Simulation summary

Task: estimate the LDA result for B3 titanium(IV) carbide.
Answer: cell volume per atom 12.6 Å3/atom
In experiments on TiC (Fm-3m), the volume is 10.13 Å³/atom (diffraction).

Task: estimate the AM05 result for vacancy-ordered double perovskite Rb2TeCl6 (Fm-3m) (-2.4% biaxial strain in the (001) plane).
Answer: cell volume per atom 31.4 Å3/atom
In the lab, unstrained Rb2TeCl6 (Fm-3m) shows a volume of 29.77 Å³/atom (diffraction).

Task: estimate the PET-MAD-S 1.6+D3(BJ) (machine-learned potential) result for Cu2InGaTe4 (I-4) (+1.5% uniaxial strain along [001]).
Answer: cell volume per atom 28.4 Å3/atom

Task: estimate the PBEsol result for BaSrTi2O6 (Amm2) (-0.5% uniaxial strain along [100]).
Answer: cell volume per atom 12.3 Å3/atom

Q: What does GFN1-xTB (tight binding) give for hcp elemental ruthenium (P6_3/mmc) (2 GPa)?
A: The cell volume per atom is 13.9 Å3/atom.
In the lab, Ru (P63/mmc) at ambient pressure shows a volume of 13.57 Å³/atom (diffraction).

Q: What does r²SCAN give for RuCuAl4 (Cmmm) (-1.5% biaxial strain in the (100) plane)?
A: The cell volume per atom is 13.6 Å3/atom.

Task: estimate the r²SCAN result for orthorhombic NaLaZr2O6 (Imm2).
Answer: cell volume per atom 13.5 Å3/atom

Task: estimate the MACE-MPA-0 (machine-learned potential) result for SnSi5C6 (R3) (+1.6% biaxial strain in the (0001) plane).
Answer: cell volume per atom 11.7 Å3/atom

Task: estimate the LDA result for α-germanium(II) selenide (uniaxial [001] strain of -1.5%) (remark: doubtful: it relaxed to a cell whose proportions differ from the given one's by over 8%).
Answer: cell volume per atom 21.3 Å3/atom
In the lab, unstrained GeSe (Pnma) shows a volume of 22.57 Å³/atom (diffraction).

Task: estimate the PET-OMAD-S (machine-learned potential) result for TiZrN2 (P-6m2).
Answer: cell volume per atom 10.5 Å3/atom

Q: What does r²SCAN give for zinc-blende GaN (F-43m)?
A: The cell volume per atom is 11.4 Å3/atom.
Experimentally, GaN (P63mc) has a volume of 11.52 Å³/atom (diffraction).

Q: What does SevenNet-l3i5 (machine-learned potential) give for orthorhombic Ca2ZrSnO6 (Amm2)?
A: The cell volume per atom is 14.2 Å3/atom.